Simulation summary

KSc(SO₄)₂ (P3̄, No. 147)
functional: r²SCAN+rVV10
remark: without LO-TO splitting
highest Γ-point phonon frequency: 1301 cm^-1

PbAl2I2Br6 (C2/m)
functional: r²SCAN+rVV10
remark: without LO-TO splitting
highest Γ-point phonon frequency: 389 cm^-1

Rb3Nb(O2)4 (I-42m)
functional: DFT-r2SCAN
remark: without LO-TO splitting
highest Γ-point phonon frequency: 910 cm^-1
experiment: highest zone-centre phonon = 838 cm⁻¹ (powder, Raman)

molybdic anhydride (Ima2, No. 46)
functional: r²SCAN+rVV10
remark: without LO-TO splitting
highest Γ-point phonon frequency: 1028 cm^-1
experiment: MoO3 (Pnma): highest zone-centre phonon = 1004 cm⁻¹ (298 K, b_u Mo-O1 stretch, infrared spectroscopy)

ordered Hf₀.₅Zr₀.₅O₂ (Pm, No. 6)
functional: DFT-r2SCAN
remark: without LO-TO splitting
highest Γ-point phonon frequency: 675 cm^-1

LiSrSb (Pnma)
functional: DFT-r2SCAN
remark: without LO-TO splitting
highest Γ-point phonon frequency: 332 cm^-1

sodium aluminum dioxide (Pbca, No. 61)
functional: DFT-r2SCAN
remark: without LO-TO splitting
highest Γ-point phonon frequency: 901 cm^-1

defect chalcopyrite cadmium aluminum sulfide
functional: DFT-r2SCAN
remark: without LO-TO splitting
highest Γ-point phonon frequency: 449 cm^-1
experiment: highest zone-centre phonon = 446.9 cm⁻¹ (single crystal, Raman scattering at room temperature)

Li₂TlLuO₄ (I4̄m2, No. 119)
functional: DFT-r2SCAN
remark: without LO-TO splitting
highest Γ-point phonon frequency: 505 cm^-1

barium samarium tantalate (R3̄, No. 148)
functional: DFT-r2SCAN
remark: without LO-TO splitting
highest Γ-point phonon frequency: 807 cm^-1

Sc₃AsO₆ (P3̄, No. 147)
functional: r²SCAN+D4
remark: without LO-TO splitting
highest Γ-point phonon frequency: 785 cm^-1

Pb2SnF6 (Aem2)
functional: DFT-r2SCAN
remark: without LO-TO splitting
highest Γ-point phonon frequency: 415 cm^-1

zirconium(II) bromide (C2/m, No. 12)
functional: r²SCAN+rVV10
remark: without LO-TO splitting
highest Γ-point phonon frequency: 268 cm^-1

BAsO₃ (P2₁, No. 4)
functional: DFT-r2SCAN
remark: without LO-TO splitting
highest Γ-point phonon frequency: 1362 cm^-1

NaScSe₂ (P3m1, No. 156)
functional: r²SCAN+rVV10
remark: without LO-TO splitting
highest Γ-point phonon frequency: 288 cm^-1

Ta₃O₇F (Cmmm, No. 65)
functional: r²SCAN+rVV10
remark: without LO-TO splitting
highest Γ-point phonon frequency: 905 cm^-1